Computed values

PET-OMat-S (machine-learned potential) run on Au2AgIn [Pmm2] finished: atomic volume = 19 Å³/atom
PET-OMAD-S+D3(BJ) (machine-learned potential) run on SiO2 [Fd-3m] finished: atomic volume = 17 Å³/atom [lab value: volume 15.04 Å³/atom (diffraction)]
MACE-MPA-0 (machine-learned potential) run on InGaNSb [Pmm2, No. 25] (remark: doubtful: it relaxed to a cell whose proportions differ from the given one's by over 8%) finished: atomic volume = 22 Å³/atom
GGA-PBEsol run on TlLuS2 [R-3m, No. 166] finished: atomic volume = 24 Å³/atom